DFT results

hexagonal palladium silicide | LDA | formation energy -0.8 eV per atom [measured: formation enthalpy = -240 kJ/mol (298 K)]
orthorhombic europium(III) fluoride (Pnma) | B3LYP | formation energy -4.0 eV per atom [measured: formation enthalpy = -1619.2 kJ/mol, or -4.1955 eV/atom (orthorhombic, 298 K)]
η-TiNi3 | HSE | formation energy -0.4 eV per atom [measured: formation enthalpy = -169 kJ/mol (by direct synthesis calorimetry)]
monoclinic lithium azide (C2/m) | HSE06+D3 | formation energy -0.1 eV per atom [measured: formation enthalpy = 0.028 eV/atom (298 K)]
orthorhombic Ba2BiFeS5 (Pnma) | revPBE+D3 | formation energy -1.3 eV per atom
tetragonal tungsten disilicide | r2SCAN, corrected for spin-orbit coupling | formation energy -0.3 eV per atom [measured: formation enthalpy = -22.4 kcal/mol (tetragonal)]
δ-aluminum oxyhydroxide (Pmn2_1) | GGA-PBEsol | formation energy -2.4 eV per atom [measured: Al2O3(H2O) (boehmite, Cmcm): formation enthalpy = -1974.8 kJ/mol (298 K)]
trirutile cobalt antimonate | revPBE+D3 (remark: D3 may have made this false) | formation energy -1.2 eV per atom
chalcopyrite CuAlSe2 (I-42d) | B3LYP | formation energy -0.9 eV per atom
alpha-sodium iridate | vdW-DF2 | formation energy -1.5 eV per atom
orthorhombic thorium sesquisulfide (Pnma) | rev-vdW-DF2 | formation energy -2.1 eV per atom [measured: formation enthalpy = -1083.7 kJ/mol (298 K)]
CsCl-type PdAl | BEEF-vdW, with its ensemble's spread | formation energy -0.8 eV per atom [measured: PdAl (phase not stated): formation enthalpy = -180 kJ/mol]
monoclinic Li2In2SiS6 (Cc) | HSEsol | formation energy -1.0 eV per atom
orthorhombic CsCu2I3 (Cmcm) | r2SCAN-L | formation energy -0.7 eV per atom
orthorhombic gadolinium orthoferrite | r2SCAN+rVV10 | formation energy -2.8 eV per atom [measured: formation enthalpy = -1370 kJ/mol (compiled experimental thermochemistry)]
cubic Y2O3 (Ia-3) | LDA | formation energy -3.9 eV per atom [measured: formation enthalpy = -1905 kJ/mol (C-type)]
demicheleite-(Br) (bismuth sulfobromide) | vdW-DF3-opt2 | formation energy -0.6 eV per atom [measured: formation enthalpy = -168.2 kJ/mol (powder, 298 K, decomposition pressure measurements)]
double perovskite barium nickel tungstate | r2SCANh | formation energy -2.7 eV per atom
TmNi2B2C (I4/mmm) | RPBE | formation energy -0.5 eV per atom
monoclinic copper oxysulfate (C2/m) | r2SCAN+rVV10 | formation energy -1.1 eV per atom [measured: formation enthalpy = -223.8 kcal/mol (single crystal, 298 K)]
tetragonal perovskite barium titanate | r2SCAN0 | formation energy -3.5 eV per atom [measured: formation enthalpy = -1660 kJ/mol (298 K, Barin's thermochemical tables)]
B19 TiPt (Pmma) | BEEF-vdW, with its ensemble's spread | formation energy -0.9 eV per atom
monoclinic BaSnS2 (P2_1/c) | revPBE | formation energy -1.3 eV per atom
rhombohedral RbTbSe2 (R-3m) | LDA | formation energy -1.8 eV per atom